Simulation summary

Within LAK, Ni3Al in Fm-3m (at 12 GPa) is found to have a DOS within ~0.2 eV of E_F of 0.669 states/eV per atom and an average Fermi velocity of 3.166 10⁵ m/s. In experiments on GaN (P63mc), the volume is 11.52 Å³/atom (diffraction). hexagonal GaN (gallium nitride) in P6_3/mmc, No. 194 was studied in LDA, where its cell volume per atom equals 14.7 Å^3/atom. trigonal WMoN2 (tungsten molybdenum nitride) in P-3m1, No. 164 (at a pressure of 16 GPa) was studied in PBE, where its DOS within ~0.2 eV of E_F equals 0.425 states/eV per atom and its average Fermi velocity equals 7.594 10⁵ m/s. Within SevenNet-0 (machine-learned potential), a 2D sheet of InCl (indium chloride) is found to have a heat of formation of -0.88 eV/atom. Within r²SCAN, orthorhombic Ru3Co intermetallic in Pmm2, No. 25 (lattice fixed to that of Ru3Rh) is found to have a DOS within ~0.2 eV of E_F of 1.044 states/eV per atom, an average Fermi velocity of 3.630 10⁵ m/s, a spin polarisation near the Fermi level of -0.81 % and a highest spin magnetic moment among all atomic sites of 1.674 μ_B. In experiments on BaSrTi2O6 (alloy, Pm-3m), the smallest direct gap is 3.96 eV (film, optical transmittance). Within PBE0, monoclinic BaSrTi2O6 (barium strontium titanium oxide) in Cm, No. 8 ((001) biaxial strain, ε = +3%) is found to have a theoretical lowest direct band-gap energy E_dir of 4.981 eV. monoclinic Mg2Cr3AlO8 (magnesium chromium aluminum oxide) in C2/m, No. 12 was studied in PBE+U, where its unit-cell edge length a equals 10.25 Å, its lattice parameter b equals 5.968 Å, its lattice constant c equals 5.924 Å and its β (conventional cell) equals 125.2 deg. tetragonal SrMgO2 (strontium magnesium oxide) in P4/mmm, No. 123 was studied in AM05, where its bulk elastic modulus equals 109 GPa. orthorhombic YScAlN3 (yttrium scandium aluminum nitride) in Imm2, No. 44 (at a pressure of 4 GPa) was studied in PBE, where its theoretical lowest direct band-gap energy E_dir equals 1.084 eV. Li2BiNbO6 in Amm2 was studied in PBE (remark: doubtful), where its electron effective mass equals 0.65 m_0. Within GFN1-xTB (tight binding), monoclinic InGaAl2P4 (indium gallium aluminum phosphide) in Pm, No. 6 (-0.75% uniaxial deformation along [010]) is found to have an elastic strain energy of 0.374 meV per atom and a uniaxial stress (tension positive) of -0.712 GPa. Within PBEsol, a 2D sheet of WSSe (+1% in-plane biaxial strain) is found to have an average nearest-neighbour interatomic distance of 2.449 Å, a thickness excluding van der Waals radii of 3.219 Å, a shortest center-to-vertex distance in the W coordination polyhedron of 2.412 Å and a maximum distance from W to its first-shell neighbors of 2.525 Å. monoclinic Ca2SiN2Cl2 in C2/m, No. 12 (at a pressure of 2 GPa) was studied in PBE, where its mass density equals 2.527 g/cm^3, its average nearest-neighbour interatomic distance equals 2.161 Å and its average distance from the Ca site to its 3 nearest neighbors equals 2.385 Å. 4H-ZnS in P63mc was studied in PBEsol, where its ΔE (vs. P3m1 phase) equals 0.32 meV per atom. tetragonal ZrGeO4 in P-4m2, No. 115 was studied in HSE06@PBE, where its theoretical energy gap equals 2.50 eV. tetragonal YBiV2O8 (yttrium bismuth vanadium oxide) in I-4m2, No. 119 ((110) biaxial strain, ε = +1.5%) was studied in PBEsol, where its cell volume per atom equals 13.8 Å^3/atom. orthorhombic HfNbO4 (hafnium niobium oxide) in Pmmn, No. 59 ((001) plane strained biaxially by +1.5%, remaining dimensions unchanged) was studied in PBE (remark: doubtful: the average over energy may be far from the value at the Fermi level itself, and can even change the other way), where its DOS within ~0.4 eV of E_F equals 0.506 states/eV per atom. Within PBE, trigonal IrAl intermetallic in P3m1, No. 156 ((0001) biaxial strain, ε = -2%) is found to have a DOS within ~0.2 eV of E_F of 0.564 states/eV per atom, an elastic strain energy of 13.71 meV per atom and a mean in-plane stress (negative in compression) of -8.064 GPa. A 2D sheet of NbMoSe2Te2 (-3% in-plane biaxial strain) was studied in PBEsol, where its DOS within ~0.2 eV of E_F equals 0.385 states/eV per atom, its elastic strain energy equals 11.91 meV per atom and its average in-plane stress (tensile positive) equals -2.058 N/m. trigonal Hf4SSe6Te in P3m1, No. 156 (+1.5% uniaxial deformation along [1-100]) was studied in PBE+D3(BJ), where its unit-cell edge length a equals 3.749 Å, its lattice constant c equals 24.45 Å, its mass density equals 7.584 g/cm^3, its average nearest-neighbour interatomic distance equals 2.661 Å, its shortest center-to-vertex distance in the Se coordination polyhedron equals 2.641 Å and its maximum distance from Se to its first-shell neighbors equals 2.697 Å. CrNbS4 in P-6m2 (-1% biaxial strain in the (0001) plane) was studied in rVV10 (remark: doubtful), where its DOS within ~0.2 eV of E_F equals 0.457 states/eV per atom, its elastic strain energy equals 3.305 meV per atom and its mean in-plane stress (negative in compression) equals -2.576 GPa. cubic Mg3ZnO4 (magnesium zinc oxide) in Pm-3m, No. 221 was studied in PBE, where its heat of formation equals -2.37 eV/atom. Within MACE-MPA-0 (machine-learned potential), InAlPAs in R3m (+2.25% shear strain between [1-100] and [0001]) is found to have an elastic strain energy of 0.947 meV per atom and a shear component of the stress tensor of 0.541 GPa. Within PBEsol, monoclinic Si2COS in Cc, No. 9 (-2.4% [010] uniaxial strain, lateral dimensions fixed) is found to have a hole eff. mass (directional harmonic avg.) of 1.276 m_0, an elastic strain energy of 2.643 meV per atom and a uniaxial stress (tension positive) of -2.090 GPa.